Simulation summary

RbLiBr2 (R-3m) by HSE06 hybrid DFT → average volume per atom 30.2 Å³/atom [experiment: RbLiBr2 (Cmcm): volume = 31.56 Å³/atom (diffraction)]
tetragonal Be2SSe (P-4m2), at p = 4.5 GPa by DFT (PBEsol) → average volume per atom 14.8 Å³/atom